DFT results

According to HSE, rock-salt NbC (space group Fm-3m) (+2.25% uniaxial strain along [111], other dimensions held) (remark: without LO-TO splitting) has a top optical phonon of 521 cm⁻¹. In the lab, unstrained NbC (Fm-3m) shows a zone-centre TO phonon of 17 THz (zone-centre optical mode, TO and LO not distinguished).
At the r2SCAN+D4 level, BSe (space group R-3m) (remark: doubtful: the cell may not be fully relaxed) shows a calculated band gap of 2.09 eV.
According to OFR2, Mg$_2$CdZn$_2$Te$_5$ (space group I-4m2) has an energy of formation of -0.65 eV per atom.
At the HISS+SOC level, BaCa4Bi2O2 (space group Pmm2) shows a transverse speed of sound in a polycrystal of 2.227 km/s and an elastic Debye temperature of 248.3 K.
At the r²SCAN level, MnPd$_7$ (space group Fm-3m) (on the lattice of MnFe7) (remark: doubtful: two programs disagree under PBEsol) shows a mean distance to the nearest neighbour of 2.602 Å and a mean distance from the Pd site to its 12 nearest neighbours of 2.602 Å.
At the WC level, Au$_4$AgSn$_3$ (space group Pmm2) shows a density of states within about 0.2 eV of the Fermi level of 0.390 states/eV per atom.
According to r2SCAN+rVV10, NiSnF$_6$ (space group R-3) (at 2.5 GPa) has a volume of 11.7 Å³ per atom. As measured, NiSnF6 (R-3) at ambient pressure has a volume of 13.18 Å³/atom (diffraction).
At the r²SCAN level, rutile WO2 (space group P42/mnm) (+1% biaxial strain in the (100) plane) shows a volume of 11.1 Å³ per atom. When unstrained WO2 (P21/c) is measured, the volume is 11.09 Å³/atom (diffraction).
At the r²SCAN level, K$_2$YO$_6$I (space group Fm-3m) (+1% biaxial strain in the (001) plane) shows a lowest optical phonon at the zone centre (negative if imaginary) of 107.7 cm⁻¹.
According to r2SCAN+rVV10, SnSb$_4$Se$_7$ (space group P-3m1) has a lowest optical phonon at the zone centre (negative if imaginary) of 16.22 cm⁻¹.
At the HSE level, GaAlN$_2$ (space group Pmmn) (+1.5% shear strain between [010] and [001]) shows a calculated smallest direct gap of 3.741 eV.
According to LDA, PtNi2Al (space group I-4m2) has a net moment of 0.00 μB per atom.
At the DD-RSH-CAM level, NaLiZrSe$_3$ (space group C2/m) (+1.6% biaxial strain in the (001) plane, other dimensions held) shows a calculated smallest direct gap of 2.575 eV.
According to r2SCAN+D3(BJ), In$_2$S$_2$Se (space group R-3m) has a hole mass (harmonic mean over directions) of 0.725 m_e.
At the DSH level, SnTiO$_3$ (space group P2$_1$/m) (-2.4% biaxial strain in the (010) plane) shows a calculated band gap of 3.50 eV. Measurements on unstrained SnTiO3 (R-3) find a band gap of 1.82 eV (powder, diffuse reflectance).
At the r2SCAN+D3(BJ) level, Bi$_2$TlO$_4$F (space group C2/m) shows an energy of formation of -1.38 eV per atom.